DFT results

Task: estimate the r2SCAN meta-GGA result for Sm3Cu3Sb4 (1 1 0) (space group I-43d).
Answer: non-dissociative NH3 adsorption energy with the r2SCAN functional -1.21 eV

Q: What does r2SCAN meta-GGA give for Ba2DyTaO6 (space group I4/m)?
A: The mean atomic volume is 15.1 Å³ per atom.

When ZrOS (P213) is measured, the volume is 15.40 Å³/atom (diffraction).
Q: What does HSE06 hybrid DFT give for tetragonal ZrOS (space group P4/nmm)?
A: The mean atomic volume is 13.6 Å³ per atom.

Task: estimate the r2SCAN+rVV10 result for AlSe (space group P63/mmc).
Answer: G 18 GPa and modulus of elasticity in tension 46 GPa

Task: estimate the r2SCAN meta-GGA result for CaBe2As2 (01-11) (space group P-3m1).
Answer: ionization energy 3.87 eV

Task: estimate the r2SCAN+rVV10 result for Sr2BiGaS5 (space group Pnma).
Answer: formation energy from the elements -1.48 eV atom⁻¹

Task: estimate the r2SCAN meta-GGA result for PbAl2S3 (space group P-31m).
Answer: formation energy from the elements -0.88 eV atom⁻¹

Q: What does HSE06 hybrid DFT give for B4As3P (space group I-42m)?
A: The computed direct band gap is 2.02 eV, the computed band gap in the presence of spin-orbit coupling is 1.76 eV, the crystallographic density D_x is 4.76 g cm⁻³ and the formation energy with respect to competing phases is 23 meV/atom.

Q: What does r2SCAN meta-GGA give for NaLa7Ta7IO32 (0 0 1) (space group P1)?
A: The E_surf is 1.07 J m-2.

Task: estimate the r2SCAN meta-GGA result for Pt6Al3Ge2Si (space group P2_1).
Answer: bulk modulus 166 GPa

Q: What does r2SCAN+rVV10 give for Ge2TaNb3Te8 (space group P1)?
A: The bulk modulus is 39 GPa.

When SO3 (P21/c) is measured, the density is 2.42 g/cm³ (asbestos-like form). When SO3 (phase not stated) is measured, the cohesive energy is 1480.8 kJ/mol (enthalpy of atomisation at 298 K).
Task: estimate the r2SCAN meta-GGA result for β-SO3 (space group P2_1/c).
Answer: crystallographic density D_x 2.39 g cm⁻³, formation energy with respect to competing phases -186 meV/atom and cohesion energy 3.99 eV atom⁻¹

Task: estimate the r2SCAN meta-GGA result for Pb16HgZr15O48 (10-11) (space group R3).
Answer: E_surf 1.07 J m-2

Task: estimate the r2SCAN meta-GGA result for Na2CaMo6Se8 (space group P1).
Answer: G 25 GPa and modulus of elasticity in tension 61 GPa

Q: What does r2SCAN meta-GGA give for Cu3ScS3 (space group P6_3/mmc)?
A: The magnetic moment is 0.00 Bohr magnetons per atom.

Q: What does r2SCAN+U give for Rb3Mo2O8 (space group C2/m)?
A: The formation energy from the elements is -2.00 eV atom⁻¹.

Q: What does HSE06 hybrid DFT give for CuTaSe2 (space group P6_3mc)?
A: The computed direct band gap is 1.55 eV.

Task: estimate the r2SCAN+rVV10 result for KAuIn2SeS3 (space group P3m1) (elements: metals).
Answer: lowest antisite pair formation energy 1.76 eV

Q: What does r2SCAN meta-GGA give for Ge7Si3O20 (space group Cmmm)?
A: The mean atomic volume is 8.8 Å³ per atom.

Task: estimate the r2SCAN+rVV10 result for Sc6S7 (space group P-3).
Answer: mean atomic volume 18.9 Å³ per atom

Q: What does r2SCAN+rVV10 give for Hf3Ti3Ru8Sn2 (2 1 1) (space group Pm-3m)?
A: The E_surf is 2.92 J m-2.

Q: What does band alignment (HSE06, as a correction to r2SCAN+rVV10) give for KTb2I7 (1 1 -1) (space group C2/m) (against: Si) (remark: about 0.8 eV less on a face of like energy; 4f levels left out)?
A: The energy barrier for hole transfer from silicon at the most stable face with the HSE06 hybrid functional is 0.64 eV and the minimum band offset relative to silicon (HSE06) is 0.64 eV.

Task: estimate the r2SCAN+rVV10 result for BiTe (space group Pm).
Answer: magnetic moment 0.00 Bohr magnetons per atom

Task: estimate the r2SCAN+rVV10 result for Ta2SiTe4 (space group P21/c).
Answer: G 26 GPa and modulus of elasticity in tension 65 GPa

Q: What does r2SCAN meta-GGA give for PdBi3 (space group P2/c)?
A: The crystallographic density D_x is 10.99 g cm⁻³, the formation energy with respect to competing phases is 44 meV/atom, the cohesion energy is 2.85 eV atom⁻¹ and the DOS at E_F is 0.42 per eV per atom.

Q: What does r2SCAN meta-GGA give for Ca7Re8O32 (space group P-4)?
A: The formation energy from the elements is -2.30 eV atom⁻¹.

Q: What does r2SCAN meta-GGA give for Tb3Pd3Ga8 (space group Imm2)?
A: The bulk modulus is 101 GPa.

Q: What does r2SCAN meta-GGA give for α-hexacelsian (BaAl2Si2O8)?
A: The high-frequency dielectric constant ε_∞ (r2SCAN) is 2.49.

Q: What does r2SCAN meta-GGA give for CuRh2O4 (space group I41/amd)?
A: The bulk modulus is 176 GPa.

Task: estimate the r2SCAN+U result for Pb2ZnNiO6 (space group R3).
Answer: bulk modulus 154 GPa

Q: What does r2SCAN+rVV10 give for K4Na14Ba9O18 (space group P4mm)?
A: The bulk modulus is 60 GPa.

Experiment gives Th3Si2 (P4/mbm) a density of 9.75 g/cm³ (theoretical density).
Q: What does r2SCAN meta-GGA give for Th3Si2 (space group P4/mbm)?
A: The crystallographic density D_x is 9.71 g cm⁻³, the formation energy with respect to competing phases is -53 meV/atom, the cohesion energy is 6.11 eV atom⁻¹ and the DOS at E_F is 0.81 per eV per atom.